Crystal  Space group  Case  Theory  Theoretical band gap Eg [eV]  experiment
L12 SnNi₃  Pm3̄m  -  PBEsol+DMFT  0.00  SnNi3 (P63/mmc): band gap = 0 eV (a metal, no gap)
Mg₃ZnSeSTe₂  Pmm2  superlattice with 1/1 periodicity  HSE  2.35  -
NiO2  -  sheet, two layers, turned 180°, O over Ni  HISS  3.59  -
Rb₂SrCaAsP  Pmm2  superlattice with 1/1 periodicity  HSE  1.81  -
orthorhombic perovskite KNbO₃  -  -  HSE  3.58  -
TiCoNiAl₂  Pm  superlattice with 1/1 periodicity  optPBE-vdW  0.00  -
NiPtO₄  P3̄m1  superlattice with 1/1 periodicity  HISS+SOC  2.04  -
FeCoZnSi  Pmma  2 + 2 superlattice  GGA-PBEsol  0.00  -